Compound; Space group; Case; measured; Functional; Result
H4SnAs2F2; C2/m; -; -; LDA; mean density of states in a window of roughly ±0.2 eV centred on E_F 0.025 states/eV per atom
SrSnO3; R-3; -; SrSnO3 (Pnma): volume 13.13 Å³/atom (diffraction); r2SCAN+rVV10; mean atomic volume 14.6 A^3/atom
HgSnZn2Te4; I-4; -; -; BEEF-vdW; mean atomic volume 36.3 A^3/atom
Pt2Cu5Ni; I4/mmm; +2% biaxial strain in the (100) plane; -; EAM (force field); lowest zone-center optical phonon frequency (negative if imaginary) 52.17 cm⁻¹